Simulation summary

Ru₂RhCoAl₄ in P4/mmm, tetragonal, substitutional Mo on the Ru site (Mo_Ru), with 12.5% molybdenum by PBE => electronic DOS in a window of about ±0.4 eV centered on the Fermi energy 0.484 states/eV per atom, spin polarization around the Fermi energy -2.90 %, total magnetization of the cell 2.799 μ_B, maximum site-projected spin moment 1.233 μ_B
ordered Cd₀.₅Zn₀.₅Te(110) in I4̄2d, tetragonal, 8.9 Å thick by PBEsol => IP 5.25 eV
MoCoNiCu(100) in I4̄m2, tetragonal, 7.2 Å thick by PBE => surface energy σ 2.37 J/m^2
ordered AlP₀.₂₅As₀.₇₅ in Pmm2, orthorhombic, substitutional Pb on the Al site (Pb_Al) (next to 4 As), 1-in-16 replacement by PBEsol+D3(BJ) (remark: doubtful: it includes the strain energy of another functional's geometry) => substitution energy E_sub 2.18 eV
Bi₃SbSe₂Te₄(010) in Cm, monoclinic, 8.6 Å thick by PBE => IP 4.42 eV
CdPTe₃ in R3̄, rhombohedral, free-standing 2D crystal, 2-layer slab by PBE => IP 4.96 eV
B₂NP in P3m1, trigonal by rev-vdW-DF2 => volume 8.8 Å^3/atom
rock-salt lead(II) selenide(001) in Fm3̄m, cubic, 15.4 Å thick by PBE (remark: doubtful: it includes the strain energy of another functional's geometry) => surface energy σ 0.18 J/m^2
Hg7Se2Te5 in Cm by r2SCAN => mean nearest-neighbour (NN) distance of selenium for a coordination number of 4 2.714 Å
Sr3HfTaNbO9 in Amm2 by PBE (remark: doubtful: it includes the strain energy of another functional's geometry) => formation energy -3.05 eV per atom
WNbS₂Se₂ in P3m1, trigonal, substitutional Cr on the Nb site (Cr_Nb), 1-in-4 replacement by PET-OMat-S (machine-learned potential) (remark: doubtful: it includes the strain energy of another functional's geometry) => substitution energy E_sub 0.97 eV
ordered In₀.₄Ga₀.₄Al₀.₂N in Imm2, orthorhombic, substitutional C on the N site (C_N) (next to 2 Al and 2 In), with 10% carbon by LDA (remark: doubtful) => total magnetization of the cell 0.002 μ_B, maximum site-projected spin moment 0.001 μ_B
AgCuNiSn in F4̄3m, cubic by PET-OMat-S (machine-learned potential) => Voigt–Reuss–Hill shear modulus 29.58 GPa, aggregate Young's modulus Y (VRH) 81.65 GPa, C11 126.8 GPa, C12 107.1 GPa, C44 59.07 GPa
SnSiGeN4 in P21/m by MACE-MPA-0+D3(BJ) (machine-learned potential) => Voigt–Reuss–Hill shear modulus 54.90 GPa, aggregate Young's modulus Y (VRH) 148.6 GPa, max. Γ phonon freq. (computed cell) 858.4 cm-1, alloy formation enthalpy from the P21/m parent compounds Si₂GeN₄ and Sn₂GeN₄ 20.81 meV/atom, Poisson's ratio (Hill) 0.353, estimated Vickers hardness (empirical correlation) 8.290 GPa
BaAl2B2O7 in R32 by PBE0+D3(BJ) => calculated max. energy gap near EF 7.157 eV, calculated energy separation between the highest filled and lowest empty states 7.157 eV; vs measured: optical gap = 6.19 eV
aluminum monoxycarbide(112̄0) in P6̄m2, hexagonal, 6.9 Å thick by HSE06@PBE => calculated band-gap energy 3.30 eV